Computed values

With r2SCAN, we obtain for MnZr3N5 (C2/m) a site magnetic moment (max.) of 3.44 Bohr magnetons, a μ_0M_s of 0.00 T, an absolute DOS spin polarization at EF of 0.00 % and an energy change from FM to the most stable non-FM ordering of -99 meV per magnetic atom.
Calculations on filled skutterudite KFe4Sb12 with r2SCAN yield a site magnetic moment (max.) of 1.68 Bohr magnetons, a μ_0M_s of 0.00 T, an absolute DOS spin polarization at EF of 0.00 % and an energy change from FM to the most stable non-FM ordering of -53 meV per magnetic atom.
With r2SCAN, we obtain for LuMn4Si2 (P42/mnm) a site magnetic moment (max.) of 3.28 Bohr magnetons, a μ_0M_s of 0.00 T, an absolute DOS spin polarization at EF of 0.00 % and an energy change from FM to the most stable non-FM ordering of -214 meV per magnetic atom.
With r2SCAN+U, we obtain for NiAl5O6(OH)6 (Pmc21) (remark: the magnetic order is undecided) a site magnetic moment (max.) of 0.98 Bohr magnetons, a μ_0M_s of 0.07 T and an energy change from FM to the most stable non-FM ordering of 0.0 meV per magnetic atom.
With r2SCAN+rVV10, we obtain for CrSe (P4/nmm) a site magnetic moment (max.) of 3.39 Bohr magnetons, a μ_0M_s of 0.00 T, an absolute DOS spin polarization at EF of 0.00 % and an energy change from FM to the most stable non-FM ordering of -111 meV per magnetic atom. Measurements on CrSe (P63/mmc) find an ordered moment of 2.9 μB (powder, for Cr, in the basal plane, neutron diffraction).
Calculations on Zr2Fe2In (Cmmm) with r2SCAN (remark: the magnetic order is undecided) yield a site magnetic moment (max.) of 2.26 Bohr magnetons, a μ_0M_s of 0.00 T, an absolute DOS spin polarization at EF of 0.00 % and an energy change from FM to the most stable non-FM ordering of 0.0 meV per magnetic atom.
Calculations on RuSF2 (P21) with r2SCAN+rVV10 (remark: the magnetic order is undecided) yield a site magnetic moment (max.) of 0.92 Bohr magnetons, a μ_0M_s of 0.21 T, an absolute DOS spin polarization at EF of 100 % and an energy change from FM to the most stable non-FM ordering of 2 meV per magnetic atom.
With r2SCAN, we obtain for Sr2TaP2 (P-421m) (remark: the magnetic order is undecided) a site magnetic moment (max.) of 0.08 Bohr magnetons, a μ_0M_s of 0.02 T and an absolute DOS spin polarization at EF of 22 %.
Calculations on LiMnMoO4F (Cc) with r2SCAN yield a site magnetic moment (max.) of 4.09 Bohr magnetons, a μ_0M_s of 0.00 T and an energy change from FM to the most stable non-FM ordering of -36 meV per magnetic atom.
With r2SCAN+U, we obtain for Mn6Fe17O32 (P2/m) a site magnetic moment (max.) of 4.14 Bohr magnetons, a μ_0M_s of 0.96 T and an energy change from FM to the most stable non-FM ordering of -169 meV per magnetic atom.
Calculations on SrCaFeNbO6 (Cc) with r2SCAN yield a site magnetic moment (max.) of 3.81 Bohr magnetons, a μ_0M_s of 0.00 T and an energy change from FM to the most stable non-FM ordering of -181 meV per magnetic atom.
Calculations on Y2Fe2GaGe3 (Amm2) with r2SCAN yield a site magnetic moment (max.) of 2.78 Bohr magnetons, a μ_0M_s of 0.42 T, an absolute DOS spin polarization at EF of 3 % and an energy change from FM to the most stable non-FM ordering of 5 meV per magnetic atom.